Relaxed structures from a DFT study of Cr on As's site in As2Se3 (P21/c)

They can include metastable forms and reference structures, such as a clean host or a free molecule. Learned potentials proposed many of the starting structures, and made any amorphous part.

A periodic cell (As47CrSe72, atomic moments summing to 2.7 μB), relaxed in r2SCAN+rVV10:
120
Lattice="0.1042 9.9959 12.0943 -0.1042 9.9959 -12.0943 -12.9675 9.9959 -0.0064" pbc="T T T"
Se -2.468 12.032 -10.645
Se -6.438 15.907 -10.259
As -11.356 18.02 -9.248
As -3.897 13.036 -8.939
Se -4.498 10.898 -7.972
Se -0.118 10.907 -7.903
Se -12.767 17.002 -7.528
Se -8.425 16.987 -7.524
Se -6.583 13.791 -7.213
Se -2.362 13.771 -7.224
As -5.918 11.717 -6.204
As -1.695 11.707 -6.197
As -10.331 21.763 -6.184
As -2.683 8.22 -5.939
As -11.379 18.237 -5.924
As -7.029 18.222 -5.928
Se -2.07 6.176 -4.866
Se -10.712 16.185 -4.885
Se -6.362 16.184 -4.863
Se -2.059 16.197 -4.873
Se -8.876 12.967 -4.587
Se -4.451 12.969 -4.559
Se -8.951 22.968 -4.559
Se -0.417 12.868 -4.529
Se -4.22 9.096 -4.234
Se -12.882 19.076 -4.192
Se -8.543 19.074 -4.211
Se -4.229 19.109 -4.217
As -4.813 6.986 -3.202
As -0.49 6.954 -3.201
As -9.143 16.961 -3.213
As -4.792 16.995 -3.203
As -0.496 16.994 -3.199
As -10.289 11.968 -2.864
As -5.881 11.957 -2.859
Cr -2.073 12.151 -2.864
As -10.391 21.974 -2.847
As -6.017 21.971 -2.848
Se -2.254 4.096 -1.864
Se -10.863 14.083 -1.86
Se -10.979 24.082 -1.854
Se -6.482 14.042 -1.842
Se -2.314 14.279 -1.754
Se -1.913 7.949 -1.485
Se -6.22 8.004 -1.482
Se -10.546 17.98 -1.491
Se -6.217 17.984 -1.48
Se -1.882 18.049 -1.48
Se -4.007 11.257 -1.398
Se -0.409 11.271 -1.288
Se -0.086 1.205 -1.183
Se -8.705 11.168 -1.211
Se -8.797 21.189 -1.189
Se -4.432 21.195 -1.188
As -12.553 23.214 -0.184
As -3.77 3.254 -0.149
As -8.054 13.205 -0.147
As -12.398 13.254 -0.147
As -3.717 13.296 -0.076
As -8.137 23.235 -0.135
As -4.824 6.767 0.116
As -0.503 6.763 0.128
As -9.152 16.755 0.114
As -4.816 16.769 0.124
As -0.496 16.784 0.111
As -9.165 26.738 0.119
Se -12.818 18.835 1.123
Se -8.51 8.793 1.175
Se -4.184 8.826 1.155
Se -8.492 18.805 1.162
Se -4.17 18.816 1.177
Se -12.816 28.82 1.179
Se -11.093 22.004 1.413
Se -11.016 12.02 1.456
Se -6.678 11.971 1.461
Se -2.333 12.037 1.51
Se -6.711 22.006 1.453
Se -10.673 15.93 1.835
Se -6.329 15.906 1.837
Se -2.003 15.921 1.836
Se -10.689 25.9 1.832
Se -2.018 5.938 1.856
As -6.932 8.018 2.842
As -2.612 8.06 2.835
As -6.933 18.016 2.838
As -2.591 18.031 2.839
As -11.267 18.056 2.817
As -12.405 13.029 3.197
As -8.096 12.995 3.187
As -3.778 13.03 3.222
As -12.433 23.017 3.175
As -8.068 23.013 3.21
Se -8.694 10.89 4.205
Se -4.366 10.908 4.212
Se -0.05 10.912 4.201
Se -8.641 20.896 4.214
Se -12.665 17.029 4.543
Se -4.002 7.029 4.563
Se -8.338 17.003 4.562
Se -3.993 17.006 4.562
Se -10.808 13.816 4.836
Se -10.831 23.785 4.836
Se -6.544 13.798 4.862
Se -2.22 13.808 4.896
As -5.896 11.749 5.922
As -1.553 11.754 5.927
As -10.185 21.746 5.907
As -2.605 8.254 6.168
As -11.259 18.238 6.15
As -6.943 18.232 6.16
Se -10.634 16.183 7.212
Se -6.27 16.191 7.217
Se -4.506 12.986 7.522
Se -0.146 12.984 7.519
Se -12.763 19.099 7.872
Se -8.455 19.071 7.881
As -9.058 16.956 8.881
As -1.554 11.974 9.24
Se -6.511 14.088 10.244
Se -10.443 17.987 10.61

A periodic cell (As23CrSe36, charge +1, atomic moments summing to 1.9 μB), relaxed in r2SCAN+rVV10 with forces of up to 0.13 eV/Å left:
60
Lattice="0 9.9959 0 0.1042 0 12.0943 12.9675 0 0.0064" pbc="T T T"
As 3.768 6.775 0.137
As 8.099 6.758 0.128
As 12.453 6.773 0.145
Se 0.091 8.85 1.157
Se 4.433 8.826 1.169
Se 8.771 8.805 1.157
Se 6.246 2 1.445
Se 1.893 2.039 1.477
Se 10.635 2.032 1.505
Se 6.579 5.911 1.838
Se 2.238 5.945 1.85
Se 10.924 5.925 1.854
As 5.993 8.025 2.84
As 10.336 8.041 2.845
As 1.674 8.075 2.837
As 0.507 3.047 3.224
As 4.838 3.025 3.18
As 9.133 3.018 3.186
Se 8.514 0.871 4.121
Se 4.257 0.91 4.203
Se 12.904 0.908 4.207
Se 0.286 7.027 4.555
Se 4.593 7.006 4.562
Se 8.938 6.991 4.557
Se 2.129 3.839 4.84
Se 6.426 3.797 4.843
Se 10.643 3.75 4.911
As 11.293 1.647 5.889
As 7.053 1.711 5.859
As 2.714 1.779 5.894
As 1.682 8.228 6.174
As 6.006 8.211 6.164
As 10.372 8.174 6.152
Se 11.004 6.135 7.228
Se 2.32 6.175 7.232
Se 6.68 6.173 7.233
Se 4.125 2.946 7.541
Se 8.52 2.927 7.473
Se 12.599 2.833 7.569
Se 8.836 9.068 7.847
Se 0.151 9.063 7.902
Se 4.504 9.056 7.886
As 12.559 6.941 8.908
As 3.888 6.957 8.903
As 8.246 6.971 8.898
As 7.176 1.895 9.204
As 2.682 1.984 9.254
Cr 11.171 2.061 9.373
Se 6.622 3.986 10.232
Se 2.077 4.101 10.249
Se 10.852 4.215 10.346
Se 9.126 1.222 10.63
Se 2.486 7.994 10.611
Se 6.833 7.992 10.607
Se 11.14 7.953 10.62
Se 12.842 1.203 10.784
Se 4.26 1.192 10.9
As 5.002 3.228 11.914
As 0.583 3.225 11.963
As 9.373 3.251 11.985

A periodic cell (As47CrSe72, charge +1, atomic moments summing to 1.9 μB), relaxed in r2SCAN+rVV10:
120
Lattice="0.1042 9.9959 12.0943 -0.1042 9.9959 -12.0943 -12.9675 9.9959 -0.0064" pbc="T T T"
Se -2.499 12.019 -10.65
Se -6.442 15.899 -10.258
As -11.359 18.006 -9.255
As -3.93 13.012 -8.936
Se -4.543 10.873 -7.986
Se -0.154 10.88 -7.905
Se -12.767 16.991 -7.524
Se -8.44 16.991 -7.519
Se -2.383 13.742 -7.22
Se -6.627 13.787 -7.233
As -5.993 11.703 -6.234
As -1.749 11.658 -6.213
As -10.36 21.752 -6.195
As -2.697 8.201 -5.949
As -11.38 18.226 -5.927
As -7.042 18.223 -5.924
Se -2.095 6.163 -4.858
Se -10.736 16.181 -4.863
Se -6.398 16.18 -4.857
Se -2.075 16.18 -4.868
Se -4.496 12.915 -4.631
Se -8.881 12.954 -4.576
Se -8.983 22.967 -4.566
Se -0.476 12.874 -4.538
Se -4.231 9.089 -4.246
Se -12.902 19.069 -4.195
Se -8.555 19.076 -4.204
Se -4.228 19.085 -4.204
As -0.503 6.948 -3.204
As -4.822 6.989 -3.206
As -9.153 16.966 -3.204
As -4.813 16.97 -3.203
As -0.5 16.975 -3.205
As -5.876 11.928 -2.883
As -10.304 11.955 -2.853
As -6.022 21.967 -2.856
Cr -1.926 12.136 -2.758
As -10.389 21.973 -2.838
Se -2.28 4.088 -1.864
Se -10.885 14.072 -1.857
Se -6.448 14.008 -1.846
Se -11.015 24.077 -1.842
Se -2.269 14.255 -1.73
Se -6.231 8.005 -1.479
Se -1.917 7.953 -1.475
Se -3.936 11.231 -1.478
Se -10.564 17.973 -1.477
Se -6.23 17.961 -1.473
Se -1.896 17.998 -1.476
Se -0.282 11.246 -1.306
Se -0.097 1.194 -1.187
Se -8.713 11.16 -1.208
Se -8.798 21.198 -1.187
Se -4.446 21.186 -1.193
As -8.055 13.198 -0.156
As -3.797 3.251 -0.147
As -12.42 13.244 -0.142
As -3.701 13.239 -0.084
As -12.496 23.219 -0.108
As -8.128 23.251 -0.144
As -0.511 6.75 0.13
As -4.836 6.761 0.11
As -9.167 16.738 0.116
As -4.83 16.732 0.119
As -0.495 16.759 0.113
As -9.16 26.738 0.115
Se -8.521 8.793 1.182
Se -4.205 8.819 1.16
Se -12.852 18.818 1.153
Se -8.507 18.787 1.168
Se -4.189 18.782 1.173
Se -12.831 28.798 1.179
Se -11.041 22.005 1.45
Se -6.73 22.008 1.444
Se -11.027 12.022 1.46
Se -6.699 11.961 1.461
Se -2.326 11.994 1.496
Se -10.687 15.916 1.842
Se -6.342 15.881 1.839
Se -2.003 15.893 1.838
Se -10.675 25.886 1.834
Se -2.028 5.926 1.857
As -6.936 8.012 2.842
As -2.627 8.046 2.837
As -11.266 18.042 2.825
As -6.939 17.996 2.834
As -2.605 18.004 2.833
As -12.448 13.01 3.195
As -8.099 12.996 3.188
As -3.778 12.998 3.216
As -12.431 23.002 3.21
As -8.118 23.009 3.192
Se -8.722 10.891 4.201
Se -4.378 10.88 4.202
Se -0.058 10.89 4.214
Se -8.679 20.886 4.196
Se -4.017 7.014 4.568
Se -12.67 17.019 4.553
Se -8.348 16.992 4.565
Se -4.008 16.985 4.561
Se -10.864 13.81 4.841
Se -6.533 13.786 4.857
Se -2.218 13.787 4.873
Se -10.839 23.777 4.862
As -5.892 11.736 5.921
As -1.567 11.733 5.935
As -10.189 21.729 5.923
As -2.616 8.235 6.167
As -11.261 18.227 6.156
As -6.95 18.227 6.153
Se -10.63 16.171 7.222
Se -6.287 16.188 7.223
Se -4.502 12.974 7.512
Se -0.166 12.965 7.52
Se -12.764 19.083 7.881
Se -8.453 19.074 7.879
As -9.05 16.963 8.882
As -1.578 11.962 9.248
Se -6.515 14.091 10.226
Se -10.447 17.979 10.611

A periodic cell (As23CrSe36, charge +1, atomic moments summing to 2 μB), relaxed in r2SCAN+rVV10 with forces of up to 0.14 eV/Å left:
60
Lattice="0 9.9959 0 0.1042 0 12.0943 12.9675 0 0.0064" pbc="T T T"
As 3.769 6.767 0.149
As 8.105 6.769 0.144
As 12.45 6.79 0.16
Se 4.435 8.821 1.176
Se 8.767 8.827 1.163
Se 0.102 8.871 1.156
Se 1.854 2.04 1.473
Se 6.241 1.983 1.463
Se 10.628 2.048 1.513
Se 6.587 5.902 1.848
Se 2.232 5.949 1.86
Se 10.927 5.923 1.867
As 5.996 8.018 2.843
As 10.337 8.048 2.839
As 1.675 8.085 2.839
As 4.847 3.006 3.209
As 9.123 3.023 3.206
As 0.496 3.055 3.233
Se 4.265 0.901 4.244
Se 8.528 0.877 4.159
Se 12.896 0.922 4.225
Se 0.278 7.044 4.556
Se 4.599 6.999 4.57
Se 8.947 7.01 4.563
Se 2.141 3.842 4.834
Se 6.443 3.791 4.866
Se 10.633 3.771 4.922
As 7.073 1.712 5.9
As 11.305 1.681 5.915
As 2.7 1.788 5.91
As 1.688 8.234 6.174
As 6.008 8.213 6.169
As 10.373 8.201 6.161
Se 2.305 6.178 7.242
Se 6.697 6.184 7.244
Se 11.02 6.167 7.235
Se 8.541 2.95 7.522
Se 4.109 2.946 7.562
Se 12.612 2.882 7.574
Se 4.503 9.045 7.894
Se 0.166 9.078 7.906
Se 8.839 9.081 7.864
As 3.883 6.948 8.911
As 8.258 6.981 8.915
As 12.569 6.963 8.925
As 7.166 1.918 9.239
As 2.662 1.997 9.279
Cr 11.108 2.094 9.323
Se 6.591 4.005 10.267
Se 2.051 4.108 10.273
Se 10.823 4.238 10.356
Se 2.49 7.989 10.623
Se 6.835 7.995 10.62
Se 11.144 7.976 10.631
Se 9.105 1.241 10.662
Se 12.764 1.23 10.784
Se 4.244 1.191 10.915
As 4.982 3.22 11.947
As 0.537 3.237 11.969
As 9.358 3.276 12.004

A periodic cell (As23CrSe36, charge +2, net moment 1 μB), relaxed in HSE06:
60
Lattice="0 9.9959 0 0.1042 0 12.0943 12.9675 0 0.0064" pbc="T T T"
As 12.692 6.712 0.241
As 3.939 6.81 0.18
As 8.286 6.842 0.196
Se 0.336 8.836 1.131
Se 4.579 8.874 1.184
Se 8.989 8.878 1.205
Se 1.513 2.321 1.277
Se 6.141 2.237 1.494
Se 10.423 2.222 1.525
Se 2.441 5.995 1.898
Se 6.746 6.029 1.868
Se 11.113 5.987 1.932
As 6.151 8.126 2.85
As 10.595 8.14 2.842
As 1.867 8.113 2.85
As 0.243 3.07 3.192
As 4.795 3.185 3.303
As 9.015 3.216 3.277
Se 12.783 0.853 3.979
Se 8.308 1.043 4.027
Se 4.243 1.026 4.184
Se 0.459 7.076 4.557
Se 4.814 7.09 4.599
Se 9.217 7.222 4.633
Se 1.893 3.775 4.825
Se 6.347 3.883 5.027
Se 10.606 3.64 5.053
As 11.074 1.362 5.588
As 2.602 1.732 5.823
As 6.984 1.748 5.899
As 1.887 8.192 6.176
As 10.718 8.242 6.235
As 6.151 8.335 6.202
Se 2.543 6.143 7.201
Se 7.065 6.386 7.246
Se 11.167 6.158 7.285
Se 3.918 2.869 7.538
Se 12.284 1.849 7.602
Se 8.482 2.85 7.653
Se 4.623 9.052 7.921
Se 9.192 9.283 7.912
Se 0.436 8.981 7.986
As 12.758 6.845 8.937
As 4.073 6.934 8.894
As 8.525 7.18 8.983
Cr 10.409 1.591 9.232
As 2.597 1.778 9.246
As 6.869 1.997 9.288
Se 1.62 3.834 9.998
Se 10.676 3.879 10.163
Se 6.377 4.126 10.223
Se 2.659 7.92 10.603
Se 11.354 7.768 10.667
Se 7.024 8.053 10.657
Se 12.2 0.846 10.834
Se 8.532 1.252 10.943
Se 4.197 1.286 10.98
As 12.995 2.949 11.578
As 4.835 3.38 11.945
As 9.154 3.369 11.968

A periodic cell (As23CrSe36, charge +1, net moment 2 μB), relaxed in HSE06 with forces of up to 0.13 eV/Å left:
60
Lattice="0 9.9959 0 0.1042 0 12.0943 12.9675 0 0.0064" pbc="T T T"
As 3.782 6.768 0.145
As 8.118 6.778 0.141
As 12.447 6.791 0.148
Se 0.107 8.845 1.16
Se 4.437 8.805 1.18
Se 8.759 8.821 1.171
Se 1.852 2.048 1.489
Se 6.22 2.014 1.486
Se 10.635 2.076 1.512
Se 6.594 5.943 1.831
Se 2.238 5.973 1.84
Se 10.927 5.965 1.847
As 5.998 8.03 2.842
As 1.675 8.079 2.836
As 10.328 8.062 2.837
As 4.837 3.026 3.219
As 9.148 3.029 3.213
As 0.495 3.054 3.242
Se 8.542 0.907 4.156
Se 12.898 0.946 4.237
Se 4.256 0.939 4.251
Se 4.623 7.019 4.566
Se 8.966 7.039 4.566
Se 0.301 7.057 4.557
Se 2.123 3.811 4.846
Se 6.433 3.774 4.867
Se 10.649 3.754 4.928
As 7.073 1.713 5.885
As 11.307 1.686 5.911
As 2.679 1.763 5.907
As 1.694 8.211 6.19
As 6.004 8.202 6.183
As 10.372 8.205 6.174
Se 2.32 6.17 7.24
Se 6.701 6.187 7.242
Se 11.004 6.174 7.238
Se 8.507 2.928 7.496
Se 12.65 2.815 7.564
Se 4.071 2.893 7.568
Se 4.493 9.027 7.887
Se 0.171 9.051 7.898
Se 8.831 9.07 7.852
As 3.894 6.938 8.892
As 8.253 6.987 8.9
As 12.561 6.954 8.902
As 7.216 1.896 9.25
As 2.68 1.959 9.309
Cr 11.106 2.098 9.313
Se 6.623 3.964 10.275
Se 2.06 4.06 10.3
Se 10.824 4.232 10.371
Se 2.517 7.956 10.611
Se 6.85 7.971 10.617
Se 11.174 7.977 10.618
Se 9.128 1.242 10.679
Se 12.84 1.246 10.733
Se 4.281 1.184 10.918
As 5.005 3.209 11.934
As 0.556 3.231 11.998
As 9.369 3.269 12.001

A periodic cell (As23CrSe36, net moment 3 μB), relaxed in HSE06:
60
Lattice="0 9.9959 0 0.1042 0 12.0943 12.9675 0 0.0064" pbc="T T T"
As 12.438 6.793 0.146
As 3.752 6.745 0.151
As 8.118 6.756 0.156
Se 4.421 8.783 1.183
Se 8.752 8.806 1.176
Se 0.098 8.854 1.15
Se 1.827 2.054 1.418
Se 6.27 1.984 1.474
Se 10.639 2.087 1.521
Se 6.587 5.934 1.846
Se 2.203 5.983 1.85
Se 10.928 5.974 1.863
As 5.98 8.023 2.85
As 1.638 8.093 2.841
As 10.33 8.075 2.845
As 4.907 2.981 3.233
As 9.169 3.049 3.195
As 0.548 3.061 3.199
Se 8.573 0.922 4.149
Se 12.945 0.963 4.206
Se 4.339 0.899 4.273
Se 4.615 7.012 4.581
Se 0.263 7.071 4.564
Se 8.968 7.056 4.578
Se 2.211 3.796 4.791
Se 6.466 3.774 4.893
Se 10.675 3.77 4.91
As 7.142 1.718 5.9
As 11.368 1.715 5.893
As 2.75 1.773 5.905
As 1.653 8.228 6.197
As 5.998 8.193 6.199
As 10.371 8.218 6.191
Se 2.292 6.173 7.219
Se 6.702 6.174 7.249
Se 10.993 6.176 7.239
Se 12.651 2.836 7.563
Se 4.125 2.916 7.558
Se 8.584 2.929 7.555
Se 4.487 9.012 7.901
Se 0.162 9.053 7.92
Se 8.821 9.067 7.87
As 3.86 6.914 8.884
As 12.546 6.947 8.914
As 8.257 6.972 8.907
Cr 10.993 2.136 9.24
As 2.707 1.948 9.273
As 7.201 1.917 9.266
Se 2.123 4.036 10.271
Se 6.596 3.981 10.291
Se 10.764 4.261 10.358
Se 2.502 7.941 10.612
Se 6.843 7.936 10.626
Se 11.153 7.97 10.618
Se 9.066 1.248 10.719
Se 12.662 1.273 10.828
Se 4.318 1.167 10.897
As 0.498 3.228 11.898
As 4.999 3.18 11.955
As 9.357 3.282 12.01

A periodic cell (As23CrSe36, charge -1, net moment 4 μB), relaxed in HSE06 with forces of up to 0.11 eV/Å left:
60
Lattice="0 9.9959 0 0.1042 0 12.0943 12.9675 0 0.0064" pbc="T T T"
As 12.335 6.787 0.12
As 3.714 6.745 0.154
As 8.111 6.786 0.166
Se 0.051 8.836 1.15
Se 4.37 8.785 1.192
Se 8.716 8.845 1.194
Se 1.888 2.032 1.386
Se 6.277 1.99 1.47
Se 10.681 2.059 1.512
Se 2.161 5.942 1.825
Se 6.566 5.946 1.842
Se 10.836 5.979 1.852
As 1.578 8.048 2.826
As 5.946 8.031 2.846
As 10.291 8.085 2.852
As 0.594 3.01 3.154
As 4.934 2.975 3.247
As 9.247 3.026 3.198
Se 0.046 0.913 4.161
Se 8.609 0.918 4.181
Se 4.367 0.895 4.284
Se 0.22 7.027 4.561
Se 4.601 7.005 4.585
Se 8.925 7.059 4.579
Se 2.228 3.784 4.77
Se 10.76 3.73 4.909
Se 6.506 3.78 4.895
As 7.204 1.745 5.933
As 11.484 1.685 5.909
As 2.748 1.769 5.901
As 1.614 8.197 6.18
As 5.983 8.192 6.199
As 10.327 8.223 6.193
Se 2.249 6.156 7.236
Se 6.675 6.18 7.27
Se 10.938 6.184 7.253
Se 12.762 2.83 7.519
Se 4.122 2.919 7.543
Se 8.664 2.954 7.572
Se 4.448 8.998 7.887
Se 0.126 9.051 7.888
Se 8.793 9.075 7.878
As 3.821 6.907 8.891
As 8.239 6.981 8.925
As 12.475 6.973 8.93
Cr 11.028 2.13 9.213
As 2.708 1.946 9.264
As 7.26 1.972 9.288
Se 2.135 4.029 10.261
Se 6.612 4.026 10.319
Se 10.78 4.419 10.475
Se 2.469 7.943 10.614
Se 6.821 7.953 10.636
Se 11.111 8.061 10.614
Se 12.773 1.164 10.798
Se 9.072 1.289 10.761
Se 4.358 1.176 10.87
As 0.482 3.142 11.853
As 4.997 3.186 11.953
As 9.403 3.345 12.026

A periodic cell (As23CrSe36, charge -2, net moment 3 μB), relaxed in HSE06 with forces of up to 0.11 eV/Å left:
60
Lattice="0 9.9959 0 0.1042 0 12.0943 12.9675 0 0.0064" pbc="T T T"
As 12.346 6.796 0.13
As 3.599 6.712 0.177
As 8.085 6.796 0.163
Se 12.877 8.898 1.139
Se 1.989 1.942 1.207
Se 4.325 8.783 1.154
Se 8.701 8.85 1.191
Se 6.284 1.972 1.462
Se 10.702 1.987 1.54
Se 2.02 6.005 1.795
Se 6.539 5.972 1.844
Se 10.822 5.999 1.857
As 5.884 8.061 2.823
As 1.475 8.297 2.839
As 10.291 8.113 2.854
As 0.623 2.661 3.074
As 4.944 2.95 3.24
As 9.418 2.962 3.363
Se 0.313 0.554 4.072
Se 4.421 0.871 4.299
Se 8.65 0.891 4.326
Se 0.18 7.127 4.542
Se 2.2 3.695 4.647
Se 4.542 7.048 4.573
Se 8.915 7.094 4.587
Se 6.521 3.808 4.853
Se 10.96 3.507 5.085
As 2.738 1.745 5.855
As 7.203 1.821 5.988
As 1.579 8.25 6.174
As 5.938 8.213 6.195
As 10.309 8.267 6.202
As 11.56 1.605 6.537
Se 2.212 6.174 7.182
Se 10.917 6.207 7.23
Se 6.628 6.195 7.256
Se 4.116 2.96 7.478
Se 8.588 3.14 7.598
Se 12.943 3.103 7.666
Se 4.4 9.004 7.889
Se 0.111 9.061 7.917
Se 8.749 9.094 7.881
As 3.761 6.904 8.873
As 8.195 6.995 8.91
As 12.434 6.971 8.932
Cr 11.04 2.375 9.088
As 2.73 1.987 9.205
As 7.226 2.084 9.295
Se 2.225 4.063 10.251
Se 6.594 4.091 10.401
Se 9.125 1.34 10.643
Se 10.791 4.434 10.577
Se 2.405 7.931 10.59
Se 6.787 7.954 10.633
Se 11.077 8.055 10.613
Se 12.692 1.287 10.674
Se 4.412 1.186 10.784
As 0.563 3.159 11.828
As 4.951 3.159 11.982
As 9.407 3.275 12.089

A periodic cell (As23CrSe36, charge +3), relaxed in HSE06:
60
Lattice="0 9.9959 0 0.1042 0 12.0943 12.9675 0 0.0064" pbc="T T T"
As 3.922 6.772 0.179
As 8.248 6.76 0.173
As 12.702 6.783 0.224
Se 4.595 8.835 1.167
Se 8.936 8.806 1.167
Se 0.299 8.892 1.17
Se 6.127 2.108 1.473
Se 10.474 2.123 1.526
Se 1.625 2.343 1.47
Se 2.415 6.041 1.922
Se 6.73 5.978 1.88
Se 11.126 5.979 1.882
As 6.129 8.075 2.864
As 10.512 8.081 2.852
As 1.863 8.16 2.874
As 4.733 3.125 3.197
As 8.942 3.162 3.18
As 0.196 3.151 3.32
Se 8.365 0.979 4.035
Se 12.63 0.946 4.127
Se 4.117 1.008 4.157
Se 9.141 7.049 4.582
Se 0.459 7.121 4.564
Se 4.737 7.065 4.573
Se 1.874 3.826 4.9
Se 6.318 3.84 4.869
Se 10.44 3.773 4.974
As 10.852 1.514 5.647
As 6.899 1.72 5.809
As 2.566 1.754 5.858
As 10.566 8.124 6.234
As 1.884 8.227 6.203
As 6.135 8.196 6.216
Se 2.511 6.163 7.22
Se 6.826 6.154 7.235
Se 11.262 6.099 7.278
Se 3.961 2.841 7.543
Se 8.393 2.818 7.471
Se 12.142 2.309 7.642
Se 0.376 9.036 7.925
Se 4.649 9.009 7.941
Se 9.012 8.965 7.906
As 4.05 6.911 8.925
As 8.361 6.9 8.927
As 12.851 6.915 8.905
As 7.004 1.832 9.182
As 2.59 1.871 9.282
Cr 10.89 2.156 9.478
Se 6.501 3.924 10.187
Se 1.901 3.996 10.191
Se 10.698 4.214 10.301
Se 8.997 1.141 10.555
Se 11.394 7.828 10.642
Se 2.634 7.922 10.625
Se 6.982 7.929 10.632
Se 12.385 1.268 10.811
Se 4.165 1.159 10.945
As 9.208 3.149 11.949
As 4.888 3.235 11.873
As 0.364 3.312 11.89

A periodic cell (As23CrSe36, charge +3), relaxed in HSE06:
60
Lattice="0 9.9959 0 0.1042 0 12.0943 12.9675 0 0.0064" pbc="T T T"
As 3.931 6.814 0.219
As 8.265 6.835 0.219
As 12.707 6.723 0.29
Se 0.327 8.859 1.156
Se 4.555 8.882 1.224
Se 8.972 8.869 1.232
Se 1.529 2.295 1.251
Se 6.161 2.239 1.472
Se 10.436 2.196 1.484
Se 2.412 6.031 1.934
Se 6.733 6.033 1.898
Se 11.117 6.001 1.965
As 6.139 8.132 2.879
As 1.859 8.15 2.892
As 10.587 8.153 2.873
As 0.254 3.053 3.171
As 9.012 3.191 3.236
As 4.844 3.213 3.289
Se 12.814 0.845 3.985
Se 8.309 1.023 4.011
Se 4.281 1.063 4.181
Se 0.435 7.098 4.584
Se 4.803 7.103 4.635
Se 9.213 7.24 4.665
Se 1.904 3.791 4.786
Se 10.604 3.64 5
Se 6.43 3.906 4.993
As 11.062 1.357 5.535
As 2.627 1.76 5.805
As 7.01 1.76 5.89
As 1.887 8.166 6.202
As 6.131 8.345 6.241
As 10.724 8.251 6.255
Se 2.437 6.124 7.288
Se 11.182 6.176 7.323
Se 7.063 6.395 7.27
Se 12.263 1.901 7.543
Se 3.932 2.904 7.526
Se 8.522 2.843 7.653
Se 9.17 9.291 7.907
Se 0.429 9.025 8.007
Se 4.582 9.038 7.954
As 4.039 6.922 8.934
As 12.773 6.887 8.961
As 8.508 7.195 9.008
Cr 10.388 1.578 9.167
As 2.634 1.755 9.207
As 6.87 1.984 9.262
Se 1.527 3.761 9.963
Se 10.688 3.849 10.149
Se 6.414 4.12 10.199
Se 12.304 0.746 10.602
Se 2.643 7.921 10.644
Se 11.352 7.812 10.728
Se 6.998 8.04 10.681
Se 8.547 1.215 10.903
Se 4.211 1.282 10.96
As 12.956 2.874 11.593
As 9.147 3.336 11.935
As 4.864 3.377 11.917

A periodic cell (As23CrSe36, charge +3, net moment 2 μB), relaxed in HSE06:
60
Lattice="0 9.9959 0 0.1042 0 12.0943 12.9675 0 0.0064" pbc="T T T"
As 12.423 6.718 0.148
As 3.792 6.716 0.201
As 8.099 6.72 0.187
Se 0.031 8.786 1.197
Se 4.433 8.779 1.205
Se 8.758 8.77 1.21
Se 1.839 2.089 1.373
Se 6.253 2.014 1.493
Se 10.655 2.132 1.466
Se 6.569 5.917 1.882
Se 10.909 5.885 1.855
Se 2.2 5.957 1.866
As 10.367 8.004 2.813
As 1.671 8.075 2.843
As 5.994 8.025 2.872
As 0.497 3.077 3.143
As 9.174 3.038 3.208
As 4.96 3.041 3.279
Se 8.621 0.882 4.113
Se 12.938 0.914 4.053
Se 4.3 0.95 4.25
Se 4.581 7.046 4.597
Se 0.285 7.115 4.598
Se 9.002 7.092 4.641
Se 2.078 3.828 4.808
Se 6.596 3.748 4.925
Se 10.715 3.724 4.938
As 11.318 1.547 5.704
As 7.241 1.664 5.917
As 2.708 1.797 5.861
As 10.424 8.231 6.237
As 1.703 8.281 6.199
As 5.957 8.275 6.176
Se 2.316 6.227 7.252
Se 11.066 6.188 7.275
Se 6.577 6.256 7.316
Se 12.64 2.51 7.482
Se 4.082 2.902 7.534
Se 8.681 2.901 7.608
Se 4.456 9.116 7.884
Se 8.841 9.072 7.888
Se 0.214 9.115 7.956
As 3.9 7.017 8.876
As 8.228 6.99 8.924
As 12.588 7 8.95
Cr 10.865 2.09 9.196
As 7.199 1.909 9.275
As 2.699 1.988 9.294
Se 2.054 4.087 10.232
Se 6.592 3.986 10.275
Se 10.757 4.239 10.284
Se 12.678 1.306 10.672
Se 2.519 7.912 10.687
Se 6.833 7.936 10.669
Se 11.138 7.941 10.656
Se 9.05 1.27 10.77
Se 4.286 1.186 10.909
As 0.513 3.271 11.897
As 4.996 3.212 11.956
As 9.349 3.357 11.995

A periodic cell (As23CrSe36, charge +1, net moment 4 μB), relaxed in HSE06:
60
Lattice="0 9.9959 0 0.1042 0 12.0943 12.9675 0 0.0064" pbc="T T T"
As 12.428 6.786 0.149
As 3.739 6.764 0.151
As 8.097 6.787 0.156
Se 0.071 8.85 1.143
Se 4.394 8.796 1.199
Se 8.747 8.814 1.205
Se 1.76 2.017 1.356
Se 6.313 2.019 1.485
Se 10.653 2.1 1.506
Se 6.563 5.943 1.835
Se 10.904 5.948 1.847
Se 2.185 5.976 1.837
As 1.625 8.083 2.83
As 5.962 8.025 2.856
As 10.328 8.044 2.851
As 0.527 3.024 3.191
As 4.992 3.02 3.262
As 9.245 3.04 3.253
Se 8.634 0.903 4.168
Se 12.982 0.904 4.206
Se 4.415 0.924 4.274
Se 0.261 7.044 4.552
Se 4.609 7.006 4.591
Se 8.962 7.022 4.583
Se 2.197 3.774 4.775
Se 6.574 3.782 4.915
Se 10.762 3.712 4.996
As 11.395 1.591 5.893
As 7.199 1.7 5.913
As 2.812 1.768 5.892
As 1.666 8.192 6.177
As 5.991 8.204 6.194
As 10.379 8.18 6.181
Se 2.291 6.154 7.232
Se 6.71 6.208 7.271
Se 10.98 6.161 7.282
Se 4.194 2.943 7.529
Se 8.601 2.973 7.611
Se 12.587 2.73 7.677
Se 0.163 9.035 7.886
Se 4.463 9.013 7.889
Se 8.853 9.099 7.853
As 3.852 6.924 8.896
As 8.258 7.023 8.926
As 12.547 6.957 8.929
As 2.839 1.92 9.248
Cr 10.686 2.154 9.194
As 7.128 1.988 9.29
Se 2.137 3.988 10.249
Se 6.568 4.063 10.31
Se 10.678 4.273 10.337
Se 12.655 1.326 10.483
Se 2.484 7.953 10.612
Se 6.835 7.989 10.633
Se 11.151 7.98 10.629
Se 8.938 1.286 10.805
Se 4.42 1.176 10.903
As 0.478 3.205 11.826
As 5.011 3.211 11.986
As 9.323 3.344 12.057
